Simulation summary

PBE+D3(BJ) predicts that trigonal RuSe2 (space group P-3m1) has a compression modulus of 71 GPa.
DFT-PBE predicts that monoclinic Ni4SiGe3 (space group Pm) (+1.6% (010) biaxial strain) (remark: doubtful) has a strain energy of 3.229 meV per atom.
PET-OMAD-S (machine-learned potential) predicts that AgCuO2 (space group C2/m) (-3% biaxial strain in the (001) plane, other dimensions held) has a strain energy of 14.56 meV per atom and an average of the two in-plane principal stresses (tension taken as positive) of -7.056 GPa.
DFT-PBE gives orthorhombic Pb2SbVO6 (space group Amm2) (+1.5% (100) biaxial strain) a longest V bond length in the first coordination shell of 1.768 angstrom and an out-of-plane strain ε_⊥ for the (100) orientation of -0.576 %.
PBE+D3(BJ) predicts that BiSbSe3 (space group R3m) has a cell parameter a of 4.085 angstrom, a unit-cell parameter c of 28.24 angstrom, a density of 6.928 g/cm^3 and a nearest-neighbor distance averaged over all atoms of 2.865 angstrom.
MACE-MPA-0 (machine-learned potential) predicts that orthorhombic Ge5S2Se3 (space group Immm) (remark: without LO-TO splitting) has a highest optical phonon frequency at Γ of 221 cm⁻¹.
MACE-MPA-0 (machine-learned potential) gives cubic GeHf5N8 (space group F-43m) a longitudinal sound speed in the polycrystalline material of 5.751 km/s, a transverse elastic wave velocity in the polycrystal of 3.078 km/s and an elastic Debye temperature θ_D of 438.1 K.
r²SCAN+rVV10 gives trigonal PbSi3C2Ge2 (space group P3m1) a density of 5.824 g/cm^3, a nearest-neighbor distance averaged over all atoms of 2.146 angstrom, a cell parameter a of 3.181 angstrom, a unit-cell parameter c of 14.99 angstrom and an average Pb-site bond length (first coordination sphere) of 2.442 angstrom.
DFT-PBEsol predicts that tetragonal TiZrPb2O6 (space group P4/mmm) (at 4.5 gigapascals) has a relative volume change of -2.395 %.
revPBE predicts that HfSe2 (space group P42/nmc) (at 0.5 GPa) has a volume per atom of 24.2 A^3/atom.
DFT-r2SCAN predicts that rock-salt TiC (space group Fm-3m) (remark: without LO-TO splitting) has a highest optical phonon frequency at Γ of 512 cm⁻¹.
PET-OMAD-S+D3(BJ) (machine-learned potential) gives rhombohedral AlGaN2 (space group R-3m) a volume per atom of 8.7 A^3/atom.
PBE+D4 gives tetragonal HgCs2F4 (space group I4/mmm) (at 2 gigapascals) an average electron effective mass of 0.65 m₀.
DFT-PBE gives tetragonal FeLiP (space group P4/nmm) a mean density of states in a window of roughly ±0.2 eV centred on E_F of 0.515 states/eV per atom.
DFT (LDA) predicts that trigonal PbNi2Co2Ge (space group P3m1) has a formation energy from the elements of 0.12 eV atom⁻¹.
DFT-PBE predicts that hexagonal Co3Cu (space group P-6m2) (strained +2.25% in shear between [1-100] and [0001]) has a magnetic moment per atom of 1.25 Bohr magnetons per atom.
DFT-PBE predicts that tetragonal Al2YLaO6 (space group I-42m) (+3% (100) biaxial strain) has a reciprocal of the direction-averaged inverse hole effective mass of 0.969 m₀.
DFT-PBE predicts that monoclinic Zr2SrPbO6 (space group Cm) has a formation energy from the elements of -2.89 eV atom⁻¹.
DFT-PBEsol gives orthorhombic SnIn2PdAu4 (space group Pmm2) a density of 13.27 g/cm^3, a nearest-neighbor distance averaged over all atoms of 2.751 angstrom, a cell parameter a of 3.424 angstrom, a unit-cell edge length b of 4.300 angstrom, a unit-cell parameter c of 10.56 angstrom and a mean bond length between the Pd site and its 7 nearest neighbours of 2.833 angstrom.
DFT-PBEsol gives CaZn3O4 (space group I-42m) (+1% uniaxial strain along [100]) an average electron effective mass of 0.26 m₀.
AM05 predicts that tetragonal PaYO4 (space group I41/amd) has an average electron effective mass of 2.18 m₀.
DFT-PBE gives Mg2GeSiO6 (space group R3) an average electron effective mass of 0.39 m₀.
Experiment gives RuO2 (P42/mnm) at ambient pressure a volume of 10.46 Å³/atom (diffraction). DFT-PBEsol predicts that RuO2 (space group Pa-3) (at 3 GPa) has a volume per atom of 9.2 A^3/atom.
r²SCAN+rVV10 gives CdHgAsCl (space group P3m1) (at 0.5 GPa) a mean density of states in a window of roughly ±0.2 eV centred on E_F of 0.141 states/eV per atom.
DFT-r2SCAN predicts that tetragonal CuInO (space group P4322) (at 1.5 gigapascals) has a relative volume change of -2.562 %.
DFT (LDA) predicts that TaNb4VN6 (space group P-6) (+2% uniaxial strain along [1-100], other dimensions held) has a mean density of states in a window of roughly ±0.4 eV centred on E_F of 0.234 states/eV per atom.
DFT-PBEsol predicts that Sb2O4Se (space group C2/m) (at 6 GPa) (remark: doubtful) has a unit-cell edge length b of 7.642 angstrom, a unit-cell parameter c of 5.427 angstrom, a nearest-neighbor distance averaged over all atoms of 1.997 angstrom and a mean bond length between the Sb site and its 4 nearest neighbours of 1.917 angstrom.
DFT-PBEsol predicts that orthorhombic AlGa2PAs2 (space group Imm2) (remark: without LO-TO splitting) has a highest optical phonon frequency at Γ of 414 cm⁻¹.
DFT-PBEsol predicts that rock-salt CsCl (space group Fm-3m) (remark: doubtful) has a reciprocal of the direction-averaged inverse hole effective mass of 1.801 m₀.
HSE06+D3(BJ) predicts that a sheet of LiSbSe2 (-1% biaxial strain in its plane) (remark: doubtful: the step to a band edge, which was taken from another method's bands, may not hold here) has a calculated electronic band gap of 0.00 eV.
In the lab, InP (F-43m) shows a density of 4.81 g/cm³. In the lab, InP (P63mc) shows a = 4.142, c = 6.801 Å (nanostructure, X-ray diffraction). DFT-PBE gives WZ InP a cell parameter a of 4.206 angstrom, a unit-cell parameter c of 6.901 angstrom, a density of 4.581 g/cm^3 and a nearest-neighbor distance averaged over all atoms of 2.577 angstrom.
DFT (LDA) gives tetragonal TiZrO4 (space group I-4m2) a volume per atom of 12.5 A^3/atom.